Calculated properties

WC predicts that lutetium monosulfide (LuS) [Fm-3m, no. 225] (on the lattice of YS) has a density of states within about 0.2 eV of the Fermi level of 0.474 states/eV per atom and a mean Fermi velocity of 8.319 10⁵ m/s. GLLB-SC predicts that tin(IV) oxide (SnO₂) [P3₂21, no. 154] has an electron effective mass of 0.40 electron masses. In the lab, SnO2 (P42/mnm) shows an electron mass of 0.3 m_e (density-of-states). PET-OMat-S (machine-learned potential) predicts that 3R-copper indium oxide (-3% biaxial strain in the (0001) plane) has a lowest optical phonon at the zone centre (negative if imaginary) of 117.5 cm⁻¹. EAM (force field) predicts that NiCu₄ [R-3m, no. 166] has a bulk modulus of 135 GPa. SevenNet-0 (machine-learned potential) gives InGa₂AlO₆ [R3, no. 146] (+2.4% biaxial strain in the (0001) plane) a volume of 10.8 Å³ per atom. PBE gives Cr₄HfVC₄ [C2/m, no. 12] a density of states within about 0.2 eV of the Fermi level of 0.835 states/eV per atom, a spin polarisation near the Fermi level of 2.69 % and a largest spin moment on one atom of 0.806 μB. revPBE predicts that hafnium(IV) sulfide (HfS₂) [Pa-3, no. 205] has a computed band gap of 0.52 eV. Measurements on HfS2 (P-3m1) find a band gap of 2.0 eV (indirect). PBEsol gives hexagonal PtPb (-0.5% biaxial strain in the (10-10) plane) a lattice constant c of 5.438 Å, a density of 15.38 g/cm³, a mean distance to the nearest neighbour of 2.773 Å, a shortest distance from Pt to its first shell of neighbours of 2.719 Å, a longest distance from Pt to its first shell of neighbours of 2.831 Å and a strain normal to the (10-10) plane of 0.612 %. Experimentally, unstrained PtPb (P63/mmc) has a = 4.26, c = 5.47 Å (diffraction). PBEsol gives HfTa2Nb2N5 [I4/mmm] (I4mm order with 0% unlike pairs) a volume of 10.7 Å³ per atom. PBEsol predicts that strontium hafnium oxide (SrHfO₃) [P4mm, no. 99] has a lowest optical phonon at the zone centre (negative if imaginary) of 29.53 cm⁻¹, a mean electronic relative permittivity of 4.418, a long-wavelength refractive index (mean over directions) of 2.102 and a birefringence (extraordinary less ordinary index) of -0.002. Buckingham (force field) predicts that TiO2 [P3221] (-2.4% biaxial strain in the (11-20) plane) has an energy relative to the unstrained cell of 4.218 meV/atom and a mean in-plane stress, positive in tension of -1.260 GPa. CHGNet 0.3.0+D3(BJ) (machine-learned potential) predicts that CdI2-type magnesium diiodide [P-3m1, no. 164] has a lowest optical phonon at the zone centre (negative if imaginary) of 54.70 cm⁻¹. r2SCAN predicts that TiTaC₂ [C2/m, no. 12] (+0.75% uniaxial strain along [001]) has a density of states within about 0.2 eV of the Fermi level of 0.274 states/eV per atom, an energy relative to the unstrained cell of 0.922 meV/atom and a uniaxial stress, positive in tension of 3.884 GPa. RPBE predicts that hafnium(IV) selenide (HfSe₂) [I-42d, no. 122] (remark: doubtful) has an electron effective mass of 1.17 electron masses. PBE gives AgAl [Pmmn, no. 59] (+2.4% biaxial strain in the (010) plane, other dimensions held) (remark: without LO-TO splitting) a highest zone-center phonon of 250 cm⁻¹. LDA gives Ga₃PSb₂ [I4/mmm, no. 139] (on the lattice of In3PSb2) a density of states within about 0.2 eV of the Fermi level of 0.611 states/eV per atom. MACE-MPA-0 (machine-learned potential) gives PtNi₃GeSi₃ [Pm, no. 6] (+2% uniaxial strain along [100]) an energy relative to the unstrained cell of 2.071 meV/atom and a uniaxial stress, positive in tension of 2.463 GPa. SCAN gives TaVP2 [Imm2] a computed band gap of 0.00 eV. PBE gives CoCu [Pmm2, no. 25] (-0.75% biaxial strain in the (001) plane) a magnetic moment of 0.77 μB per atom. r²SCAN+SOC predicts that ZnGeS₂ [P4/nmm, no. 129] (at 2 GPa) has a density of states within about 0.2 eV of the Fermi level of 0.227 states/eV per atom. PBE predicts that Ba2BiNbO6 [P4/mmm] (at 4 GPa) has a density of states within about 0.2 eV of the Fermi level of 0.132 states/eV per atom. SCAN predicts that SiGe [P3m1, no. 156] (+3.6% uniaxial strain along [11-20]) has a computed smallest direct gap of 0.338 eV. PET-OMAD-S (machine-learned potential) predicts that B1 yttrium(III) nitride has a volume of 14.3 Å³ per atom. Experiment gives it a volume of 14.50 Å³/atom (diffraction). PBEsol gives Ga5AlP6 [C222] (-2.4% biaxial strain in the (001) plane) an electron effective mass of 0.33 electron masses. PW91 predicts that Cd₃Zn₂O₅ [R-3m, no. 166] (+2% uniaxial strain along [0001]) (remark: doubtful) has a density of states within about 0.2 eV of the Fermi level of 0.023 states/eV per atom. PBEsol predicts that CaBSiN [P4/nmm, no. 129] has a formation energy of -0.66 eV per atom. r2SCAN predicts that copper iron tin selenide (Cu₂FeSnSe₄) [I-42m, no. 121] (+1% biaxial strain in the (001) plane) has a density of states within about 0.4 eV of the Fermi level of 0.253 states/eV per atom and a largest spin moment on one atom of 3.187 μB. PBEsol predicts that Hf3W5N8 [Pmm2] has a computed band gap of 0.00 eV. PBE gives MnPdNi₂ [I4/mmm, no. 139] a density of 9.083 g/cm³, a mean distance to the nearest neighbour of 2.616 Å, a lattice constant a of 3.725 Å, a lattice constant c of 7.346 Å and a mean distance from the Mn site to its 12 nearest neighbours of 2.622 Å. PBEsol0 predicts that ScInO3 [R32] (-4.5% biaxial strain in the (0001) plane, other dimensions held) has a computed band gap of 5.69 eV. revPBE gives WMoN₂ [P3m1, no. 156] (+1% biaxial strain in the (10-10) plane) a density of states within about 0.2 eV of the Fermi level of 0.697 states/eV per atom, an energy relative to the unstrained cell of 3.290 meV/atom and a mean in-plane stress, positive in tension of 4.400 GPa. WC predicts that NiMo [P2/m, no. 10] has a formation energy of 0.06 eV per atom.